Computed values

Rb₂MnTe₂ (space group No. 72) was studied in PBEsol, where its distance from manganese to the furthest atom in its first coordination sphere equals 2.719 Å.
Within PBEsol, SnGeS₂ (space group No. 6) is found to have a bulk modulus K of 45 GPa.
Within PBEsol, InGaAl₂Sb₄ (space group No. 156) (remark: doubtful) is found to have a second-order elastic constant C44 of 18.17 GPa, a νH of 0.324, a calculated Vickers hardness (empirical relation) of 2.942 GPa, a longitudinal wave speed cL in a polycrystal of 3.891 km/s, a transverse sound velocity vt of the polycrystalline aggregate of 1.984 km/s and a Debye temperature from elastic wave velocities of 212.0 K.
Within PBEsol, NaLi2CuO2 (space group I4mm) (+3% biaxial strain in the (001) plane) is found to have a calculated band-gap energy of 2.2 eV.
Within PBE, Ca₂ZrSnO₆ (space group No. 123) is found to have an electron effective mass of 0.32 m0.
zinc-blende hafnium(IV) carbide was studied in PBEsol, where its bulk modulus K equals 163 GPa. In the lab, HfC (Fm-3m) shows a bulk modulus of 242 GPa (room-temperature experiment of Brown et al. 1966).
A two-dimensional structure of Sn₂SO (-2% in-plane biaxial strain) was studied in SCAN (remark: doubtful), where its ionization potential (IP) equals 5.2 eV.
Mg₄SnSiO₈ (space group No. 156) (constrained to the Mg₄GeSiO₈ lattice) was studied in PBEsol (remark: doubtful), where its hole conductivity effective mass (directional harmonic mean) equals 3.410 m0.
Within PBE, Ga₆AlSb₇ (space group No. 160) (+1.6% uniaxial strain parallel to [0001]) is found to have an average strain perpendicular to the loading direction of -0.279 %.
tungsten hemiboride (space group No. 140) ((001) biaxial strain, ε = -1%) was studied in PBE, where its cell length a equals 5.526 Å, its length of lattice vector c equals 4.832 Å, its crystallographic density Dx equals 17.04 g cm⁻³, its average distance from each atom to its closest neighbor equals 2.380 Å, its shortest bond length from B to its first coordination sphere equals 2.380 Å and its distance from boron to the furthest atom in its first coordination sphere equals 2.416 Å. In the lab, unstrained W2B (CuAl2 type (C16), I4/mcm) shows a = 5.56, c = 4.74 Å. In the lab, unstrained W2B (I4/mcm) shows a density of 17.13 g/cm³ (X-ray density).
Within PBEsol, Ag₃Cu₃SnSb (space group No. 25) (at 4 gigapascals) is found to have a cell length a of 4.427 Å, a b-axis lattice constant of 5.729 Å, a length of lattice vector c of 4.996 Å, a crystallographic density Dx of 9.889 g cm⁻³, an average distance from each atom to its closest neighbor of 2.743 Å and a shortest bond length from Ag to its first coordination sphere of 2.724 Å.
Within PET-OMAD-S (machine-learned potential), δ′-Ti2N (space group I41/amd) (+3% biaxial strain in the (001) plane) is found to have a mean atomic volume of 13 Å³ per atom. In the lab, unstrained Ti2N (I41/amd) shows a volume of 12.58 Å³/atom (diffraction).
Within r2SCAN, PbGe₂S₃ (space group No. 164) is found to have a mean atomic volume of 22 Å³ per atom.
indium monobismuthide (space group No. 71) (+1% uniaxial strain parallel to [100]) was studied in PBEsol, where its N(E) within ~0.2 eV of EF equals 0.441 states/eV per atom, its average electron speed at the Fermi level equals 11.46 10⁵ m/s and its σ_uniaxial (tensile > 0) equals 0.821 GPa.
Within PBE+D3(BJ), ZrSSe (space group P3m1) (on the lattice of SnSSe) (remark: doubtful) is found to have an orientationally averaged electronic relative permittivity εr,∞ of 11.54.
Within PET-OMat-S (machine-learned potential), TiWSi₄ (space group No. 38) is found to have a bulk modulus K of 151 GPa.